Simulation summary

## monoclinic NaTaS3 (space group C2/m)
r2SCAN results
average volume per atom: 22.8 A^3/atom

## tetragonal LaRuB (space group P4/nmm), spin-restricted
PBE results
average volume per atom: 21.0 A^3/atom

## hexagonal Ba2NiOsO6 (space group P63mc)
r2SCAN results
average volume per atom: 13.6 A^3/atom
experimental value: Ba2NiOsO6 (P-3m1): volume = 13.36 Å³/atom (diffraction)

## bcc antimony
PBE results
average volume per atom: 27.3 A^3/atom
experimental value: Sb (R-3m): volume = 30.14 Å³/atom (diffraction)

## gamma-Na2Ti3Cl8
r2SCAN results
average volume per atom: 21.9 A^3/atom
experimental value: volume = 22.04 Å³/atom (diffraction)

## hexagonal Y2Pt3Zn (space group P63/mmc)
r2SCAN results
average volume per atom: 18.4 A^3/atom

## cubic cobalt(II) chloride (space group Pa-3)
r2SCAN+rVV10 results
average volume per atom: 18.2 A^3/atom
experimental value: CoCl2 (R-3m): volume = 21.09 Å³/atom (diffraction)

## Zn2VN3 (space group Cmc21)
r2SCAN+rVV10 results
average volume per atom: 11.4 A^3/atom

## TlBiGe3Te5 (space group R3m)
r2SCAN+rVV10 results
average volume per atom: 29.8 A^3/atom

## triclinic Si3H8O(OH)2 (space group P1)
r2SCAN+D4 results
average volume per atom: 11.3 A^3/atom

## LiHC2O4·H2O (space group P1)
r2SCAN+rVV10 results
average volume per atom: 8.8 A^3/atom

## orthorhombic Zr4Al2Pb (space group Cmmm)
r2SCAN results
average volume per atom: 20.9 A^3/atom

## monoclinic Y2ZrO5 (space group C2/m)
r2SCAN results
average volume per atom: 13.8 A^3/atom

## RbSrCl3 (space group I4mm)
r2SCAN+rVV10 results
average volume per atom: 27.9 A^3/atom

## hexagonal potassium osmate (space group P-62m)
r2SCAN results
average volume per atom: 16.0 A^3/atom

## Ge2HS4Br (space group P1)
r2SCAN+D4 results
average volume per atom: 23.8 A^3/atom

## triclinic Lu5YCr2O12 (space group P1)
r2SCAN+U results
average volume per atom: 12.9 A^3/atom

## monoclinic NdCuS2 (space group P21/c)
PBE results
average volume per atom: 20.1 A^3/atom
experimental value: volume = 19.83 Å³/atom (diffraction)

## tetragonal CsNa2VO4 (space group I-42m)
r2SCAN results
average volume per atom: 16.7 A^3/atom

## rhombohedral La2ThO5 (space group R-3m)
HSE06 results
average volume per atom: 15.6 A^3/atom

## tetragonal CsAuGa (space group I-42m)
r2SCAN results
average volume per atom: 34.5 A^3/atom

## tetragonal PrNi2Ge2 (space group I4/mmm)
PBE results
average volume per atom: 17.2 A^3/atom
experimental value: volume = 16.77 Å³/atom (diffraction)

## monoclinic NbCo3Rh6 (space group C2/m)
r2SCAN results
average volume per atom: 13.5 A^3/atom

## tetragonal CeRh2Ge2 (space group I4/mmm)
r2SCAN results
average volume per atom: 18.2 A^3/atom

## NpPd2Si2 (space group I4/mmm)
PBE results
average volume per atom: 17.2 A^3/atom

## rhombohedral K2CrReO6 (space group R3)
r2SCAN+U results
average volume per atom: 14.3 A^3/atom

## hexagonal NaYBeF6 (space group P-6)
r2SCAN results
average volume per atom: 12.1 A^3/atom

## Li5Fe2Si2O9 (space group P-1)
r2SCAN+U results
average volume per atom: 8.1 A^3/atom

## tetragonal V5IrBe2 (space group P-4m2)
r2SCAN results
average volume per atom: 12.1 A^3/atom

## cubic LiBaSb (space group F-43m)
r2SCAN results
average volume per atom: 38.6 A^3/atom
experimental value: LiBaSb (P63/mmc): volume = 31.22 Å³/atom (293 K, diffraction)

## monoclinic KBaTaSe4 (space group P21/m)
PBE results
average volume per atom: 35.0 A^3/atom

## rhombohedral Ag3Pd3O8 (space group R-3m)
r2SCAN results
average volume per atom: 12.8 A^3/atom